DFT results

GGA-PBE gives NaCl-type SnP a volume of 21.8 Å3/atom. GGA-PBE predicts that HfZr2TiO8 [P-4m2] has a volume of 11.2 Å3/atom. GGA-PBE predicts that TaRuZn2 [Fm-3m] has a volume of 14.6 Å3/atom. r2SCAN+SOC gives TaNbC2 [P-6m2] (biaxially strained by -2.4% in the (0001) plane) a volume of 11.1 Å3/atom. EAM (force field) gives WMo3 [Cmmm] a volume of 15.7 Å3/atom. GFN1-xTB (tight binding) gives Ge4Si [Imma] (biaxially strained by -0.75% in the (010) plane) a volume of 23.6 Å3/atom. EAM (force field) gives L12 Co3Pt (P = 10 GPa) a volume of 11.3 Å3/atom. GGA-PBEsol gives Ca2TiMoO6 [Fm-3m] a volume of 11.7 Å3/atom. MACE-MPA-0 (machine-learned potential) predicts that HfNb2MoN4 [P2/m] (+1% biaxial strain in the (001) plane) has a volume of 11.2 Å3/atom. r²SCAN predicts that Pb2ZrSnO6 [P4mm] (ordering with P4mm symmetry, 67% of pairs unlike) has a volume of 14.2 Å3/atom. GGA-PBEsol predicts that rock-salt ZnTe [Fm-3m] (remark: doubtful) has a volume of 22.7 Å3/atom. In the lab, ZnTe (F-43m) shows a volume of 28.08 Å³/atom (diffraction). SevenNet-0 (machine-learned potential) gives Ta3VO10 [Pm] a volume of 13.8 Å3/atom.